DFT results

SevenNet-l3i5 (machine-learned potential) predicts that In2CoSn (space group No. 194) (remark: without LO-TO splitting) has a top zone-centre optical mode of 137 cm^-1.
PBEsol predicts that ordered InAs0.5Sb0.5 (space group No. 1) has a V/N of 31.1 Å3/atom.
PBEsol gives a nanosheet of TiSSe (+4% uniaxial strain in its plane, at right angles to a shortest lattice vector, other dimensions held) a theoretical energy gap of 0.00 eV.
AM05 predicts that RuAl2 (space group No. 139) (+0.75% biaxial strain in the (100) plane) has a theoretical energy gap of 0.00 eV. Experimentally, unstrained RuAl2 (Fddd) has a band gap of 0.3 eV (polycrystal, 95% dense, Arrhenius fit of resistivity above 500 K).
HSE06+D3 gives GaS (space group No. 166) (+1% biaxial strain in the (10-10) plane) a theoretical lowest direct bandgap of 2.682 eV, a hole effective mass (harmonic mean over directions) of 0.557 m_e, a strain energy of 1.050 meV per atom and a ⟨σ∥⟩ (tension positive) of 0.962 GPa. In the lab, GaS (3-layer polytype, R-3m) shows a band gap of 2.55 eV (film, room-temperature photoluminescence).
LDA predicts that Rh2Co (space group No. 8) (spins parallel) has a net magnetic moment μ of 0.72 Bohr magnetons per atom.
rSCAN predicts that NaHS (space group Cmme) has a theoretical energy gap of 3.66 eV.
r2SCAN predicts that CdSn4Se5 (space group No. 87) (at 1.5 GPa) has a V/N of 25.9 Å3/atom.
PET-OMat-S (machine-learned potential) gives Sr2YScPd4Zn4 (space group C2/m) a lowest optical phonon frequency at Γ (imaginary shown as negative) of 40.42 cm^-1.
PBEsol gives Rb2TeCl4I2 (space group No. 87) a calculated density of 3.662 g/cm³, a mean distance to the closest neighbouring atom of 2.819 Å, a lattice parameter along the a axis of 7.654 Å, a c-axis lattice parameter of 10.74 Å and a Rb-site bond length averaged over the 12 nearest neighbours of 3.845 Å.
r2SCAN predicts that SrAlB2O6 (space group No. 148) has an average DOS within approximately ±0.2 eV of the Fermi level of 0.755 states/eV per atom.
mBJ gives C11H15CuCl2N2O2 (space group No. 1) (at 4 GPa) a hole effective mass (harmonic mean over directions) of 4.808 m_e.
PBEsol gives CaCoRuSiGe (space group No. 99) an enthalpy of formation of -0.58 eV/atom.
HSEsol predicts that AgZn2GaO4 (space group I-42m) (at 8 GPa) has a theoretical energy gap of 1.55 eV.
HSE06 predicts that Al4BAs5 (space group I-4m2) (on the lattice of Al4BP5) has a theoretical energy gap of 1.38 eV.
PBEsol predicts that T′-phase La2CuO4 has an average DOS within approximately ±0.2 eV of the Fermi level of 0.143 states/eV per atom.
HISS gives Mo2WMn6Si3 (space group No. 12) a theoretical energy gap of 0.00 eV.
HSE06 predicts that HfRh4Zn2Si (space group No. 123) (remark: without LO-TO splitting) has a top zone-centre optical mode of 295 cm^-1.
MACE-MPA-0 (machine-learned potential) predicts that Cd2Al2O5 (space group No. 160) has an incompressibility of 136 GPa.
MACE-MPA-0 (machine-learned potential) predicts that Sn3PtS7Te (space group No. 160) (+3% uniaxial strain along [0001]) has a V/N of 25.2 Å3/atom.
PBEsol predicts that Ti2NbAl (space group No. 123) (remark: without LO-TO splitting) has a top zone-centre optical mode of 300 cm^-1.
PET-MAD-S 1.6 (machine-learned potential) gives Cu5Si (space group No. 38) an incompressibility of 143 GPa.
WC gives cubic TiS2 (space group No. 227) an enthalpy of formation of -1.54 eV/atom. Experimentally, TiS2 (A (low-temperature solid), P-3m1) has a formation enthalpy of -407.1 kJ/mol, or -1.4064 eV/atom (298 K).
r2SCAN predicts that HfAgGe2 (space group No. 129) has an elastic tensor component C33 of 159.2 GPa, an elastic tensor component C44 of 66.28 GPa, a Poisson's ratio (Voigt–Reuss–Hill average) of 0.275, a vL (polycrystal) of 4.490 km/s, a transverse acoustic velocity vT in polycrystalline form of 2.502 km/s and a Debye characteristic temperature from elastic data of 318.1 K.